Task: estimate the DFT (LDA) result for tetragonal LaIrAl$_{6}$ [No. 123].
Answer: average volume per atom 19 A^3/atom

Task: estimate the DFT (LDA) result for W2Mo5 [I4/mmm].
Answer: average volume per atom 15 A^3/atom

Task: estimate the DFT-r2SCAN result for Zn4O3Te [I-42m].
Answer: average volume per atom 15 A^3/atom

Q: What does DFT-PBEsol give for Ag10AlCd [C2/m] (-0.75% biaxial strain in the (010) plane)?
A: The average volume per atom is 17 A^3/atom.

Task: estimate the DFT-r2SCAN result for orthorhombic MnFe [No. 65] (-2.4% biaxial strain in the (010) plane) (remark: doubtful: it relaxed to a cell whose proportions differ from the given one's by over 8%).
Answer: average volume per atom 13 A^3/atom

Q: What does SevenNet-0 (machine-learned potential) give for TaVSi [P4/nmm]?
A: The average volume per atom is 15 A^3/atom.

Q: What does PET-OMat-S (machine-learned potential) give for orthorhombic Ti$_{5}$VRhNi [No. 25]?
A: The average volume per atom is 15 A^3/atom.

Q: What does DFT-PBEsol give for tetragonal Sc$_{2}$BC$_{2}$ [No. 139] (-0.75% biaxial strain in the (001) plane)?
A: The average volume per atom is 11 A^3/atom.

Task: estimate the DFT-HSE06 result for Au2SiSe3 [Cmc21] (remark: doubtful: it relaxed to a cell whose proportions differ from the given one's by over 8%).
Answer: average volume per atom 30 A^3/atom

Task: estimate the vdW-DF2 result for rhombohedral CaPdSnGe [No. 160].
Answer: average volume per atom 26 A^3/atom

Q: What does DFT-HSE06 give for orthorhombic Sr$_{2}$Ga$_{2}$Bi [No. 65] (+1% biaxial strain in the (001) plane)?
A: The average volume per atom is 30 A^3/atom.

Q: What does r2SCAN+rVV10 give for trigonal TiV$_{3}$In$_{2}$Ge$_{2}$ [No. 156]?
A: The average volume per atom is 18 A^3/atom.

Q: What does DFT-PBEsol give for hexagonal Mo$_{4}$AuGeC$_{2}$ [No. 187] (-2.4% uniaxial strain along [11-20])?
A: The average volume per atom is 13 A^3/atom.

Task: estimate the DFT-HSE06 result for Ta2Nb2Ni5 [Immm].
Answer: average volume per atom 14 A^3/atom

Task: estimate the DFT-PBEsol result for monoclinic La$_{2}$YAg$_{3}$O$_{6}$ [No. 12].
Answer: average volume per atom 18 A^3/atom

Task: estimate the EAM (force field) result for rhombohedral Mo$_{6}$Al$_{7}$ [No. 166] (remark: doubtful: it relaxed to a cell whose proportions differ from the given one's by over 8%).
Answer: average volume per atom 16 A^3/atom

Task: estimate the DFT-PBEsol result for monoclinic Ni$_{5}$InCu$_{4}$Bi$_{2}$ [No. 8].
Answer: average volume per atom 14 A^3/atom

Task: estimate the DFT-HSE06 result for zinc-blende BeSe [F-43m].
Answer: average volume per atom 17 A^3/atom

Q: What does DFT-HSE06 give for orthorhombic ordered Mg$_{0.25}$Cd$_{0.75}$S$_{0.75}$Se$_{0.25}$ [No. 25]?
A: The average volume per atom is 20 A^3/atom.

Q: What does EAM (force field) give for orthorhombic Ti$_{2}$Ag$_{3}$ [No. 63]?
A: The average volume per atom is 18 A^3/atom.

Task: estimate the DFT-PBEsol result for triclinic Ca$_{2}$AlCrF$_{10}$ [No. 2] (at 6 GPa).
Answer: average volume per atom 12 A^3/atom

Q: What does DFT-PBEsol give for tetragonal Pd$_{12}$CuSn$_{3}$ [No. 123]?
A: The average volume per atom is 15 A^3/atom.

Task: estimate the DFT-r2SCAN result for Hf3Co2Ni2Si5 [Pmm2] (at 12 GPa).
Answer: average volume per atom 14 A^3/atom

Experiment gives MgO (Fm-3m) a volume of 9.34 Å³/atom (diffraction).
Q: What does optB88-vdW give for rock-salt MgO?
A: The average volume per atom is 10 A^3/atom.